When the reaction Ru(tmm)(CO)3 → Ru(tmm)(CO)2* + CO* (Ru(tmm)(CO)3 = tricarbonyl(trimethylenemethane)ruthenium) at a full inhibitor layer of CF3COOH (bound by CF3COOH → C2O2F3* + ½ H2; 5.6 per nm²), less one molecule per cell, on bare TiN(100) (1.78 nm² cell, gas at 10 Pa) is calculated with transition-state theory on rev-vdW-DF2//r2SCAN+rVV10 (remark: not checked against measurements; from a constrained structure, not a true saddle; its electronic state is in doubt; the product can fall back, so it assumes a further step that takes 1 s; with estimated vibrations), the log10 of the net rate per site in s⁻¹, ignoring competing reactions (150 °C) is -24.1, the log10 of the net rate per site in s⁻¹, ignoring competing reactions (250 °C) is -22.1 and the log10 of the net rate per site in s⁻¹, ignoring competing reactions (350 °C) is -20.7.
We ran HSE06 on r2SCAN geometries on an In atom (bonded to 6 O; 2.37 Å from the defect) at an O vacancy holding one H (charge +1; as H on metal; the missing O was bonded to 1 In and 3 Ga; nearest metals Ga at 1.6 Å, Ga at 2.3 Å, In at 2.4 Å, Ga at 2.5 Å and Ga at 3.1 Å) in amorphous In-Ga-Zn oxide (In:Ga:Zn = 1:3:2) (remark: such values missed their lab check, which had only other elements; a learned potential made the glass; the sign means little, as η is near 1) and found that its quadrupole coupling C_Q of ¹¹⁵In is -162 MHz.
We ran rev-vdW-DF2 on the band of the symmetric Ge-H stretch of GeH2 bonded to Ge (one mode per cell) at the reacting site after the step Ge2H6(g) → Ge2H5* + H* (at neighbouring atoms of two dimers in one row (bare Si and bare Si)) on clean Si(001)-2×1 (2.4 nm² cell) (remark: the product may have lower forms) and found that its mean length of the stretching bonds is 1.539 Å.
Experimentally, WSi2 (I4/mmm) at ambient pressure has a = 3.211 Å. We ran RPBE on WSi2 (space group I4/mmm) (C11b structure, under a constant hydrostatic pressure of 4 GPa) and found that its lattice constant a is 3.220 Å and its lattice constant c is 7.849 Å.
We ran HSE06 (partly with r2SCAN force constants) + T-matrix and Boltzmann transport on the hydrogen interstitial in alpha-germanium (defect charge +1, concentration 1e20 cm⁻³, carrier-phonon scattering not included) (remark: the same calculation in r2SCAN missed its lab check on dopants that give free carriers; rough, as an atom is too loosely held to be harmonic) and found that its lattice thermal conductivity at 300 K (free paths limited by boundaries to 20 nm) is 7.99 W/(m K), its lattice thermal conductivity at 300 K (free paths limited by boundaries to 100 nm) is 17.2 W/(m K) and its lattice thermal conductivity at 300 K (free paths limited by boundaries to 1000 nm) is 32.0 W/(m K).
When an antimony dopant on a gallium site in IGZO (ZnInGaO4) (space group R3m) is calculated with r²SCAN, the unpaired electrons (charge +2) is 0.0, the unpaired electrons (charge +1) is 1 and the unpaired electrons (charge 0) is 0.0.
We ran optB88-vdW//r2SCAN+rVV10 on the reaction Hf(NMe2)4 → Hf(NMe2)3* + NMe2* (Hf(NMe2)4 = tetrakis(dimethylamido)hafnium) at a full inhibitor layer of acetylacetone (enol) (bound by Hacac → C5H7O2* + ½ H2; 2.7 per nm²), less one molecule per cell, on pristine Cu(111) (cell footprint 1.48 nm²) (remark: not checked against measurements; the inhibitors move aside, over an unknown barrier) and found that its transition-state energy (relative to the separated reactants) is -0.04 eV, its activation barrier (from the adsorbed state) is 1.16 eV and its reaction energy (from the separated reactants to the adsorbed products) is -0.05 eV.
When the MoBr2(CO)3⁻ + CO⁺ ion-pair channel of gas-phase MoBr2(CO)4 under electron impact is calculated with PBE0-D3(BJ)//ωB97X-D3(BJ) (remark: not checked against measurements), the thermochemical threshold energy at 0 K is 11.82 eV.
When the CHC(O)CHC(C)O* + O* → CC(O)CHC(C)O* + OH* step on the (111) surface of Mo is calculated with harmonic transition-state theory on r2SCAN+rVV10//rev-vdW-DF2 (remark: the same calculation in rev-vdW-DF2 missed its lab check on barriers), the log10 of the forward rate constant in s⁻¹ (200 °C, per site at unit coverages) is 1.2, the log10 of the forward rate constant in s⁻¹ (300 °C, per site at unit coverages) is 3.3, the log10 of the forward rate constant in s⁻¹ (400 °C, per site at unit coverages) is 4.8 and the log10 of the backward rate constant in s⁻¹ (300 °C, per site at unit coverages) is 9.0.
When an aluminum dopant on a gallium site paired with a gallium-site vacancy in wurtzite gallium mononitride (space group P63mc) (charge -1, spin 1, about C1 symmetry, nucleus: Ga with 4 N at 1.92 to 1.96 Å, 1.92 Å from the atom with the most spin, the 2nd highest in isotropic coupling's size of 3 such) is calculated with PBEsol on HSE06 geometries (remark: the isotropic part lacks core polarization), the isotropic ⁶⁹Ga hyperfine coupling a is -41.1 MHz and the axial ⁶⁹Ga hyperfine coupling b (A∥ = a + 2b) is 0.65 MHz.
When an adlayer of Me-amd on Al-terminated RuAl(100) (1.61 nm² cell, Me-amd: N,N'-dimethylacetamidinate) is calculated with RPBE//rev-vdW-DF2 (remark: not checked against measurements), the mean formation energy per adsorbate (0.6 per nm², against CH4(g), NH3(g) and H2(g)) is 3.81 eV, the mean formation energy per adsorbate (1.2 per nm², against CH4(g), NH3(g) and H2(g)) is 3.92 eV, the mean formation energy per adsorbate (1.9 per nm², against CH4(g), NH3(g) and H2(g)) is 3.93 eV, the mean formation energy per adsorbate (2.5 per nm², against CH4(g), NH3(g) and H2(g)) is 3.98 eV, the mean formation energy per adsorbate (3.1 per nm², against CH4(g), NH3(g) and H2(g)) is 4.31 eV and the mean formation energy per adsorbate (3.7 per nm², against CH4(g), NH3(g) and H2(g)) is 4.76 eV.
When a regular Al-O bond near the interface of amorphous Al2O3 on amorphous In3GaZn2O8 (0.0 Å into the amorphous Al2O3 from interface 1, total charge 0, reaction: among the atoms of Al-O + H2, a step that breaks In-O, In-O, Zn-O, O-Al, O-Al, Al-O and H-H and forms Ga-H, Ga-O, In-H, Zn-O, Zn-O, O-Al, O-H and Al-O) is calculated with r²SCAN (remark: one path at one site in one model; may include a change elsewhere in the stack; not checked against measurements), the energy of the initial state relative to the neutral site alone and H2 in the gas is 0.65 eV and the energy of the final state relative to the neutral site alone and H2 in the gas is 1.03 eV.